Formula & Symmetry & Case & measured & Theory & Remark & Result \\
\hline
YPd & Cmcm & - & - & DFT-r2SCAN & - & lattice constant a 3.714 Å; lattice constant b 10.49 Å; lattice constant c 4.578 Å; density 7.276 g/cm³; mean distance to the nearest neighbour 2.909 Å \\
NaTlAu$_{2}$Te$_{2}$ & P$\bar{3}$m1 & - & - & DFT-r2SCAN & - & lattice constant a 4.677 Å; lattice constant c 8.999 Å; density 8.538 g/cm³; mean distance to the nearest neighbour 2.964 Å \\
Cs$_{2}$Na$_{2}$SeTe & P4mm & - & - & DFT-r2SCAN & - & lattice constant a 5.156 Å; lattice constant c 8.376 Å; density 3.865 g/cm³; mean distance to the nearest neighbour 3.270 Å \\
CsTiO$_{6}$I & P312 & - & - & DFT-r2SCAN & - & lattice constant a 5.185 Å; lattice constant c 6.774 Å; density 4.249 g/cm³; mean distance to the nearest neighbour 2.029 Å \\
Mg2BeHgZn2Te6 & C2 & - & - & DFT-r2SCAN & - & lattice constant a 6.220 Å; lattice constant b 18.68 Å; lattice constant c 6.227 Å; density 5.299 g/cm³; mean distance to the nearest neighbour 2.618 Å; β of the conventional cell 90.10 ° \\
SbF$_{3}$ & Ama2 & at a pressure of 2 GPa & SbF3 (Ama2): a = 7.26, b = 7.46, c = 4.95 Å (diffraction, on the paper's own axes) & HSE06+D3 & doubtful: two programs disagree under rVV10 & lattice constant a 7.049 Å; change in volume -8.366 % \\
kesterite-type Cu$_{2}$ZnSnS$_{4}$ & - & ε$_{biax}$ = -1.2% in the (001) plane & unstrained Cu2ZnSnS4 (I-4): a = 5.434, c = 10.838 Å (single crystal, off-stoichiometric, Cu/(Zn+Sn)=0.99, Zn/Sn=0.90); unstrained Cu2ZnSnS4 (kesterite, I-4): density 4.56 g/cm³ & DFT-r2SCAN & - & lattice constant a 5.349 Å; lattice constant c 10.98 Å; density 4.644 g/cm³; mean distance to the nearest neighbour 2.315 Å; shortest distance from S to its first shell of neighbours 2.292 Å; longest distance from S to its first shell of neighbours 2.434 Å \\
PdAu$_{2}$Zn$_{2}$ & R$\bar{3}$m & ε$_{biax}$ = -0.5% in the (0001) plane & - & DFT-r2SCAN & - & lattice constant a 4.288 Å; lattice constant c 14.51 Å; density 13.61 g/cm³; mean distance to the nearest neighbour 2.617 Å; shortest distance from Au to its first shell of neighbours 2.610 Å; longest distance from Au to its first shell of neighbours 3.288 Å \\